Computed values

* Zn7Ga3 (space group P-1, No. 2): DFT-r2SCAN formation energy 0.06 eV per atom
* KNi3(PO4)(P2O7) (space group P21/c, No. 14): r²SCAN+U shifted to the HSE06 gap RI (long-wavelength limit) 1.71, ε∞ 2.92, n at 589 nm 1.73, long-wavelength refractive-index anisotropy 0.029, 589 nm birefringence 0.031, Abbe number 60
* BaCuP2O7 (space group P-1, No. 2): r²SCAN+U V/N 13.0 Å^3/atom; vs experiment: volume = 12.84 Å³/atom (diffraction)
* Rb2PuF6 (space group P-3m1): r²SCAN+U energy separation between the spin-up and spin-down valence band maxima 2.07 eV, spin splitting between the conduction band edges 0.99 eV